DFT results

- U2NiHgSn2 (P-6m2): AM05 net magnetic moment 0.76 μB per atom
- ZrFe2Sb (P63/mmc): PET-OMat-S (machine-learned potential) (remark: not the ground state) formation energy -0.19 eV per atom
- PbHg3TeSe3 (Cm): DFT-HSE06 calculated smallest direct gap 1.257 eV
- ordered Ta₀.₆₂₅Nb₀.₃₇₅ (Im3̄m): DFT-r2SCAN density 13.62 g/cm³, mean distance to the nearest neighbour 2.862 Å, lattice constant a 6.609 Å, mean distance from the Nb site to its 8 nearest neighbours 2.862 Å
- Ta2Al3 (I4/mmm): OFR2 formation energy -0.15 eV per atom [experimental value: Ta2Al3 (phase not stated): formation enthalpy = -94.6 kJ/mol (298 K, Knudsen effusion mass spectrometry)]
- Zr5Se4 (I4/m): DFT-r2SCAN formation energy -1.29 eV per atom
- CuAu-ordered InCuS₂, +1% strain along [110], no Poisson relaxation: DFT-HSE06 onset of strong absorption (10 per μm) 2.854 eV, reflectance at 589 nm 20.09 %, refractive index at 589 nm 2.610, extinction coefficient at 589 nm 0.177, refractive index at 193 nm 2.418, extinction coefficient at 193 nm 1.413 [experimental value: unstrained InCuS2 (chalcopyrite, I-42d): refractive index = 2.6]
- Fe5Co2Pd (R3m): DFT-PBEsol volume 11.6 Å³ per atom
- Pb₄GeSTe₄ (I4mm): DFT-PBEsol lattice constant a 4.433 Å, lattice constant c 31.43 Å, density 7.766 g/cm³, mean distance to the nearest neighbour 2.979 Å
- SnZnAsP (I2₁2₁2₁), +3.6% strain along [100], no Poisson relaxation: evGW@r2SCAN calculated band gap 0.89 eV
- CuIr₄ (I4/m): MVS density of states within about 0.2 eV of the Fermi level 0.828 states/eV per atom
- PdCs₂O₂ (Immm): DFT-r2SCAN lowest optical phonon at the zone centre (negative if imaginary) 51.40 cm⁻¹
- C₅H₆N₂O₅ (P1̄), at 2 GPa: rVV10 longest distance from N to its first shell of neighbours 1.046 Å, change in volume -9.151 %
- GaCd₂AgSe₄ (Cm), +1% biaxial strain parallel to (010): DFT-r2SCAN volume 27.2 Å³ per atom
- Cd₂BaCs₂Te₄ (C2/m): rSCAN (remark: doubtful: it includes the strain energy of another functional's geometry) formation energy -1.18 eV per atom
- MnCoAl (I4mm): DFT-PBEsol longitudinal speed of sound in a polycrystal 6.386 km/s, transverse speed of sound in a polycrystal 3.615 km/s, elastic Debye temperature 528.8 K
- Ta2NiAs (P21/m): MACE-MPA-0 (machine-learned potential) shear modulus (Hill average) 84.72 GPa, Young's modulus (Hill average) 226.3 GPa, Poisson's ratio (Hill average) 0.335, longitudinal speed of sound in a polycrystal 5.029 km/s, transverse speed of sound in a polycrystal 2.503 km/s, elastic Debye temperature 337.5 K
- ordered HgSe₀.₈Te₀.₂ (P3m1): DFT-PBEsol volume 30.1 Å³ per atom
- SrSiV2O8 (P-3m1): HSEsol (remark: doubtful: the cell's symmetry or starting geometry may have kept it from a lower structure) calculated band gap 4.42 eV
- C₂H₅N₃O₃ (Cc), at 2 GPa: r2SCAN+D3(BJ) lattice constant a 9.311 Å, lattice constant b 3.374 Å, lattice constant c 12.46 Å, density 2.033 g/cm³, mean distance to the nearest neighbour 1.088 Å, shortest distance from O to its first shell of neighbours 1.023 Å [experimental value: C2H5N3O3 (Cc): a = 9.397, b = 3.673, c = 12.751 Å (single crystal, 77 K, single-crystal X-ray diffraction, on the paper's own axes)]
- PtTi₂S₆ (C2/m), at 6 GPa: OFR2 (remark: doubtful: the gap is so narrow that the bands may be crossed or inverted) calculated smallest direct gap 0.052 eV
- Cu₃Mg₂SbO₆ (R3̄c), -1.6% biaxial strain parallel to (101̄0): MACE-MPA-0+D3(BJ) (machine-learned potential) energy relative to the unstrained cell 5.605 meV/atom, mean in-plane stress, positive in tension -4.780 GPa
- Na2MnS2 (Ibam): DFT-HSE06 (remark: not the ground state) largest spin moment on one atom 4.438 μB
- AuAgIr₄Y₆ (I4/mmm), at the lattice parameters of Y₆Cu₄AgAu: MACE-MPA-0 (machine-learned potential) bulk modulus 88 GPa
- MgCu₂I₄ (Cmmm): DFT-PBEsol formation energy -0.59 eV per atom
- La₃SrTe₄ (Cmmm): DFT-PBEsol calculated band gap 0.00 eV
- MnLa₂CaO₆ (R3̄): DFT-r2SCAN volume 13.0 Å³ per atom
- CH6F6N3As (R-3m), at 3 GPa: HSE06+D3(BJ) calculated smallest direct gap 5.329 eV
- Al₅RuU (P4/mmm): DFT-PBEsol (remark: not the ground state) transverse speed of sound in a polycrystal 3.479 km/s, elastic Debye temperature 440.1 K
- CoReSe4 (Cmmm): LDA+U density of states within about 0.2 eV of the Fermi level 0.762 states/eV per atom
- Sn₂Cu₃Ni₃ (Pmmm): DFT-PBEsol density of states within about 0.2 eV of the Fermi level 0.545 states/eV per atom, shear modulus (Hill average) 49.52 GPa, Young's modulus (Hill average) 134.9 GPa, Poisson's ratio (Hill average) 0.362, longitudinal speed of sound in a polycrystal 4.876 km/s, transverse speed of sound in a polycrystal 2.268 km/s
- trirutile VTa₂O₆, +2% biaxial strain parallel to (100): DFT-r2SCAN (remark: not the ground state) largest spin moment on one atom 2.478 μB, energy relative to the unstrained cell 7.657 meV/atom, mean in-plane stress, positive in tension 5.431 GPa